First-principles data

Crystal & Space group & System & lab value & Theory & Calculated energy band gap [eV] \\
\hline
tetragonal CaCsP & P4/nmm, no. 129 & - & - & HSE & 2.40 \\
monoclinic cesium hydrosulfide & P2₁/m, no. 11 & - & - & r2SCAN0 & 5.20 \\
hexagonal beryllium & P6₃/mmc, no. 194 & +5.4% shear strain between [0001] and [11-20] & unstrained Be (P63/mmc): band gap = 0 eV (a metal, no gap) & GGA-PBEsol & 0.00 \\
rhombohedral Al₅AsSb₄ & R3m, no. 160 & at 1.5 GPa & - & r²SCAN & 0.86 \\
Ti5Ta & P-62m & - & - & HSE & 0.00 \\
orthorhombic trifluorosilane & Cmc2₁, no. 36 & at 4.5 GPa & - & HSE06+D3 & 10.19 \\
InGaAl2P4 & Cm & -4.5% biaxial strain in the (001) plane & - & HSE & 1.67 \\
tetragonal AlInTi₃Zn & I4/mmm, no. 139 & - & - & HSE12s & 0.00 \\
ZrNbAs2 & P-6m2 & - & - & r2SCAN+rVV10 & 0.00 \\
tetragonal GeN₂Na₂ & I4/mmm, no. 139 & +0.75% biaxial strain in the (100) plane & - & HSE & 1.43 \\
gamma-InSe & R3m & -2.4% uniaxial strain along [11-20] & unstrained InSe (rhombohedral, R3m): band gap = 1.32 eV (indirect) & r2SCANh & 1.42 \\
hexagonal AsGeNa & P6₃mc, no. 186 & - & - & B3PW91 & 1.15 \\